Computed values

1. YO2 [C2/m]: MACE-MPA-0 (machine-learned potential) volume 13.3 A^3/atom; vs expt.: YO2 (P21/c): volume = 17.16 Å³/atom (diffraction)
2. Mn₃WO₆ [R3̄, no. 148], -1.5% [112̄0] uniaxial strain: DFT (PBEsol) (remark: not the ground state) volume 11.5 A^3/atom; vs expt.: unstrained Mn3WO6 (R-3): volume = 11.96 Å³/atom (diffraction)
3. C₂H₇N₃O₂ [P1̄, no. 2], (010)-plane biaxial strain: -2.4%: rVV10 volume 7.6 A^3/atom; vs expt.: unstrained C2H7N3O2 (P-1): volume = 7.98 Å³/atom (293 K, diffraction)
4. Hg₂Zn₂SSe₃ [R3m, no. 160]: PET-OMAD-S (machine-learned potential) volume 24.6 A^3/atom
5. CsCl-type CsBr [Pm-3m]: hybrid DFT (HSE06) volume 41.4 A^3/atom
6. CuNbO3 [P21/c], -2% biaxial strain in the (001) plane: DFT (PBEsol) volume 10.7 A^3/atom; vs expt.: unstrained CuNbO3 (C2/m): volume = 13.54 Å³/atom (diffraction)
7. MgSn2O3 [C2/m], -3% biaxial strain in the (001) plane: r²SCAN+D3(BJ) volume 15.8 A^3/atom
8. Cd₃ZnSSe₃ [P3m1, no. 156], +1.5% [11̄00] uniaxial strain: DFT (r2SCAN) volume 26.6 A^3/atom